First-principles data

Q: What does DFT (PBE) give for lonsdaleite (carbon)?
A: The density is 3.492 g/cm³, the mean distance to the nearest neighbour is 1.542 Å, the lattice constant a is 2.512 Å, the lattice constant c is 4.181 Å and the mean distance from the C site to its 4 nearest neighbours is 1.548 Å.
As measured, it has a = 2.518, c = 4.183 Å (polycrystal, XRD Rietveld refinement). As measured, C (phase not stated) has a density of 2.25 g/cm³ (black form).

Task: estimate the PBE+D3(BJ) result for hexagonal HgGaS2 (P-6m2).
Answer: density 5.542 g/cm³, mean distance to the nearest neighbour 2.438 Å, lattice constant a 4.019 Å and lattice constant c 14.32 Å

Task: estimate the DFT (PBEsol) result for trigonal VZrTiN3 (P3m1).
Answer: density 6.521 g/cm³, mean distance to the nearest neighbour 2.121 Å, lattice constant a 3.043 Å, lattice constant c 7.369 Å and mean distance from the V site to its 6 nearest neighbours 2.093 Å

Q: What does PBE+D3(BJ) give for ZnSn5O6 (Cm)?
A: The density is 6.044 g/cm³, the mean distance to the nearest neighbour is 2.141 Å, the lattice constant a is 10.84 Å, the lattice constant b is 5.432 Å, the lattice constant c is 7.172 Å and the β of the conventional cell is 100.7 °.